crystal & space group & system & functional & result & measured \\
\hline
In3Ga2N5 & C2/m & - & evGW@r2SCAN & calculated electronic band gap 1.4 eV & - \\
MgSnN$_{2}$ & #166 & - & DFT-r2SCAN & calculated lowest direct bandgap 2.693 eV & MgSnN2 (alloy, Fm-3m): band gap 2.3 eV \\
Cd$_{6}$Cu & #148 & - & r2SCAN+SOC & volume per atom 21 Å³ per atom & - \\
InAl$_{2}$N$_{2}$Sb & #8 & - & DFT-PBEsol & N(E) within ~0.2 eV of E$_{F}$ 0.191 states/eV per atom & - \\
PuSe$_{2}$ & #129 & +1.5% biaxial strain in the (001) plane & TASK & N(E) within ~0.2 eV of E$_{F}$ 0.908 states/eV per atom; near-E$_{F}$ spin polarization 85.31 %; largest single-site spin moment (m$_{max}$) 5.162 μB & - \\
rutile SnO$_{2}$ & #136 & +1.6% uniaxial strain along [110] & PET-MAD-S 1.6 (machine-learned potential) & volume per atom 12 Å³ per atom & unstrained SnO2 (P42/mnm): volume 11.91 Å³/atom (diffraction) \\
In$_{3}$S$_{4}$ & #65 & on the lattice of Sc3S4 & DFT-r2SCAN & bulk modulus K 104 GPa & - \\
Mg$_{2}$Y$_{6}$N & #225 & -2.4% biaxial strain in the (001) plane, other dimensions held & DFT-r2SCAN & N(E) within ~0.2 eV of E$_{F}$ 0.801 states/eV per atom; strain energy 12.56 meV atom⁻¹; mean biaxial stress (tension positive) -3.278 GPa & - \\